DFT results

Fe2 Mn1 Ni3 [P4/mmm], -1% biaxial strain in the (001) plane | MEAM (force field) | average volume per atom 11 A^3/atom
Mo3 S8 W1 [Imm2], +2.4% biaxial strain in the (010) plane | MACE-MPA-0+D3(BJ) (machine-learned potential) | average volume per atom 19 A^3/atom
Al3 Ga1 S6 [R3] | WC | average volume per atom 18 A^3/atom
scandium tantalate (ScTaO4) [P-4m2] | PBEsol | average volume per atom 10 A^3/atom
Ba1 N3 Sn1 [Pm-3m], at 6 GPa | PBE | average volume per atom 15 A^3/atom
Fe2CoPt2Ru3 [Pmm2] | PET-OMat-S (machine-learned potential) | average volume per atom 13 A^3/atom
Sn1 Te4 Ti1 [Imma] | MACE-MPA-0 (machine-learned potential) | average volume per atom 32 A^3/atom
K4 P2 Zn1 [R-3m], +1% biaxial strain in the (0001) plane | PBE | average volume per atom 35 A^3/atom; vs measured: unstrained K4 P2 Zn1 (R-3m): volume 34.53 Å³/atom (diffraction)